Calculated properties

## NbMnGe2 [P2_1]
PET-OMat-S (machine-learned potential) results
arithmetic mean of the Voigt and Reuss shear moduli: 60.78 GPa
Hill-averaged Young's modulus: 157.2 GPa

## Ga3AsSb2 [P3m1]
PBEsol results
remark: doubtful
arithmetic mean of the Voigt and Reuss shear moduli: 33.37 GPa
Hill-averaged Young's modulus: 83.46 GPa
C11: 104.6 GPa
C12: 35.99 GPa
C13: 24.13 GPa
C33: 124.3 GPa

## BiSb [Fm-3m]
LDA results
arithmetic mean of the Voigt and Reuss shear moduli: 26.25 GPa
Hill-averaged Young's modulus: 68.65 GPa
ΔE (vs. P21/m phase): 33.93 meV/atom

## GaAs [P63mc], on the lattice of InAs
GFN1-xTB (tight binding) results
arithmetic mean of the Voigt and Reuss shear moduli: 23.21 GPa
Hill-averaged Young's modulus: 53.53 GPa
C11: 58.59 GPa
C12: 11.61 GPa
C13: 7.06 GPa
C33: 62.84 GPa
experiment: unstrained GaAs (F-43m): shear modulus = 46.6 GPa, Young's modulus = 116 GPa

## Nb2PtNiSi2 [P21/m]
MACE-MPA-0 (machine-learned potential) results
arithmetic mean of the Voigt and Reuss shear moduli: 101.4 GPa
Hill-averaged Young's modulus: 266.5 GPa

## GaInY2O6 [P-6m2]
SevenNet-0+D3(BJ) (machine-learned potential) results
arithmetic mean of the Voigt and Reuss shear moduli: 56.34 GPa
Hill-averaged Young's modulus: 150.8 GPa
C11: 224.6 GPa
C12: 127.5 GPa
C13: 123.4 GPa
C33: 207.4 GPa

## YGaN2 [P4/mmm]
PET-OMat-S (machine-learned potential) results
arithmetic mean of the Voigt and Reuss shear moduli: 106.4 GPa
Hill-averaged Young's modulus: 256.8 GPa
C11: 309.3 GPa
C12: 43.20 GPa
C13: 82.27 GPa
C33: 281.1 GPa

## SnBaP2O8 [P-3m1]
PBEsol results
arithmetic mean of the Voigt and Reuss shear moduli: 41.02 GPa
Hill-averaged Young's modulus: 104.4 GPa
C11: 182.4 GPa
C12: 76.41 GPa
C13: 35.73 GPa

## Hf3Si3N8 [R3]
MACE-MPA-0+D3(BJ) (machine-learned potential) results
arithmetic mean of the Voigt and Reuss shear moduli: 82.94 GPa
Hill-averaged Young's modulus: 213.8 GPa
C11: 284.4 GPa
C12: 111.3 GPa
C13: 104.1 GPa
C33: 313.6 GPa

## MnKSb [P4/nmm]
PBEsol results
arithmetic mean of the Voigt and Reuss shear moduli: 16.67 GPa
Hill-averaged Young's modulus: 41.42 GPa
largest atomic spin magnetic moment: 3.754 μ_B
Poisson's ratio (Hill): 0.242
longitudinal acoustic velocity (polycrystalline average): 3.348 km/s
experiment: ordered moment = 4.1 μB (powder, for Mn, 11 K, neutron diffraction)

## Al3Y [Pm-3m], in the YPt3 lattice
SevenNet-0 (machine-learned potential) results
arithmetic mean of the Voigt and Reuss shear moduli: 52.22 GPa
Hill-averaged Young's modulus: 136.8 GPa
C11: 172.0 GPa
C12: 93.65 GPa
C44: 63.29 GPa
Poisson's ratio (Hill): 0.310

## Cd2MgSeTe2 [Cm]
MACE-MPA-0+D3(BJ) (machine-learned potential) results
arithmetic mean of the Voigt and Reuss shear moduli: 12.37 GPa
Hill-averaged Young's modulus: 33.77 GPa
Poisson's ratio (Hill): 0.364
longitudinal acoustic velocity (polycrystalline average): 3.396 km/s
vt (polycrystal): 1.568 km/s
θD^el: 165.5 K

## Bi2Ag3PSe6 [P-3m1]
PET-MAD-S 1.6 (machine-learned potential) results
arithmetic mean of the Voigt and Reuss shear moduli: 21.61 GPa
Hill-averaged Young's modulus: 58.00 GPa
C11: 99.26 GPa
C12: 44.52 GPa
C13: 47.53 GPa
C33: 77.32 GPa

## Hg2SSe [R3m], in the Cd2SSe lattice
LDA results
remark: doubtful
arithmetic mean of the Voigt and Reuss shear moduli: 12.97 GPa
Hill-averaged Young's modulus: 36.69 GPa
C11: 94.49 GPa
C12: 62.40 GPa
C13: 57.31 GPa
C33: 102.2 GPa

## Cd4Mg2S3Se3 [P3m1]
MACE-MPA-0 (machine-learned potential) results
arithmetic mean of the Voigt and Reuss shear moduli: 15.25 GPa
Hill-averaged Young's modulus: 41.22 GPa
C11: 67.58 GPa
C12: 39.32 GPa
C13: 31.41 GPa
C33: 76.36 GPa

## TaHfLaO6 [P312]
PET-OMat-S (machine-learned potential) results
arithmetic mean of the Voigt and Reuss shear moduli: 55.62 GPa
Hill-averaged Young's modulus: 146.7 GPa
C11: 264.7 GPa
C12: 130.3 GPa
C13: 88.61 GPa
C33: 147.4 GPa

## SnGe [F-43m]
PET-OMat-S (machine-learned potential) results
arithmetic mean of the Voigt and Reuss shear moduli: 27.00 GPa
Hill-averaged Young's modulus: 67.06 GPa
C11: 67.46 GPa
C12: 31.23 GPa
C44: 35.28 GPa
Poisson's ratio (Hill): 0.242

## MnNiSSe [R3m]
PET-OMat-S (machine-learned potential) results
arithmetic mean of the Voigt and Reuss shear moduli: 38.32 GPa
Hill-averaged Young's modulus: 99.08 GPa
C11: 129.2 GPa
C12: 40.90 GPa
C13: 60.26 GPa
C33: 141.0 GPa

## Al2SeS [P-6m2]
PET-OMat-S+D3(BJ) (machine-learned potential) results
arithmetic mean of the Voigt and Reuss shear moduli: 18.87 GPa
Hill-averaged Young's modulus: 47.34 GPa
C11: 98.03 GPa
C12: 29.64 GPa
C13: 11.10 GPa
C33: 34.07 GPa

## Ni3Co [R-3m]
EAM (force field) results
arithmetic mean of the Voigt and Reuss shear moduli: 31.97 GPa
Hill-averaged Young's modulus: 90.62 GPa
C11: 262.6 GPa
C12: 162.0 GPa
C13: 104.1 GPa
C33: 385.6 GPa

## InGaSb2 [P3m1]
SevenNet-0 (machine-learned potential) results
arithmetic mean of the Voigt and Reuss shear moduli: 12.72 GPa
Hill-averaged Young's modulus: 34.16 GPa
C11: 52.29 GPa
C12: 28.81 GPa
C13: 26.24 GPa
C33: 59.18 GPa

## Cd2TeS [P4/mmm]
SevenNet-l3i5 (machine-learned potential) results
arithmetic mean of the Voigt and Reuss shear moduli: 25.32 GPa
Hill-averaged Young's modulus: 66.81 GPa
C11: 94.31 GPa
C12: 46.57 GPa
C13: 41.68 GPa
C33: 106.3 GPa

## zinc blende CdO
SevenNet-0+D3(BJ) (machine-learned potential) results
arithmetic mean of the Voigt and Reuss shear moduli: 15.64 GPa
Hill-averaged Young's modulus: 44.51 GPa
C11: 105.0 GPa
C12: 91.14 GPa
C44: 26.69 GPa

## double perovskite NbYBa2O6
MACE-MPA-0 (machine-learned potential) results
arithmetic mean of the Voigt and Reuss shear moduli: 68.31 GPa
Hill-averaged Young's modulus: 174.9 GPa
C11: 245.3 GPa
C12: 76.27 GPa
C44: 59.23 GPa
Poisson's ratio (Hill): 0.280
experiment: Young's modulus = 217 GPa (nanoindentation)

## NiPd2PtSi4 [Pm]
MACE-MPA-0 (machine-learned potential) results
arithmetic mean of the Voigt and Reuss shear moduli: 65.44 GPa
Hill-averaged Young's modulus: 172.2 GPa

## Al
MACE-MPA-0 (machine-learned potential) results
arithmetic mean of the Voigt and Reuss shear moduli: 27.56 GPa
Hill-averaged Young's modulus: 74.33 GPa
Poisson's ratio (Hill): 0.348
longitudinal acoustic velocity (polycrystalline average): 6.599 km/s
vt (polycrystal): 3.183 km/s
θD^el: 418.7 K
experiment: shear modulus = 25 GPa (fcc, 298 K), Young's modulus = 69 GPa (bulk), Poisson's ratio = 0.33 (cast), longitudinal speed of sound = 6.3 km/s (293 K), transverse speed of sound = 3.04 km/s (298 K), Debye temperature = 398 K (calorimetric, fitted to heat capacity curve)

## BAs [P6_3/mmc]
rev-vdW-DF2 results
remark: doubtful
arithmetic mean of the Voigt and Reuss shear moduli: 39.72 GPa
Hill-averaged Young's modulus: 97.70 GPa
C11: 336.3 GPa
C12: 96.22 GPa
C13: -0.31 GPa
C33: 24.34 GPa
experiment: BAs (cubic, F-43m): Young's modulus = 388 GPa (single crystal); BAs (zincblende, F-43m): shear modulus = 128 GPa (single crystal, averaged)

## Ge, at a pressure of 1.5 GPa
Tersoff (force field) results
arithmetic mean of the Voigt and Reuss shear moduli: 59.30 GPa
Hill-averaged Young's modulus: 143.4 GPa
C11: 145.9 GPa
C12: 50.46 GPa
C44: 68.58 GPa
Poisson's ratio (Hill): 0.209
experiment: Ge (Fd-3m): shear modulus = 54.5 GPa (isotropic aggregate from single-crystal elastic data); Ge (Fd-3m) at ambient pressure: Young's modulus = 133 GPa (polycrystal, 298 K), C11 = 128.35 GPa (single crystal, 298 K), C12 = 48.3 GPa (single crystal, 298 K), C44 = 67 GPa (single crystal, 293 K, ultrasonic), Poisson's ratio = 0.28

## Si5Sn [R32]
PET-MAD-S 1.6 (machine-learned potential) results
arithmetic mean of the Voigt and Reuss shear moduli: 15.18 GPa
Hill-averaged Young's modulus: 42.29 GPa
C11: 75.82 GPa
C12: 47.65 GPa
C13: 80.54 GPa
C33: 140.0 GPa

## LuLaO3 [P3m1], in the LaScO3 lattice
PBEsol results
arithmetic mean of the Voigt and Reuss shear moduli: 48.46 GPa
Hill-averaged Young's modulus: 132.9 GPa
C11: 270.8 GPa
C12: 194.0 GPa
C13: 122.9 GPa

## Ti [Im-3m]
SevenNet-0 (machine-learned potential) results
remark: doubtful: the cell is unstable against strain in DFT
arithmetic mean of the Voigt and Reuss shear moduli: 7.10 GPa
Hill-averaged Young's modulus: 20.77 GPa
Poisson's ratio (Hill): 0.463
experiment: shear modulus = 15.3 GPa (β (bcc), 1273 K, average computed from measured single-crystal constants); Ti (hcp, P63/mmc): Young's modulus = 116 GPa (293 K), Poisson's ratio = 0.33

## LiMgPdSn-type CoFeRuSi
MACE-MPA-0 (machine-learned potential) results
arithmetic mean of the Voigt and Reuss shear moduli: 99.42 GPa
Hill-averaged Young's modulus: 262.3 GPa
C11: 335.6 GPa
C12: 194.3 GPa
C44: 125.0 GPa
Poisson's ratio (Hill): 0.319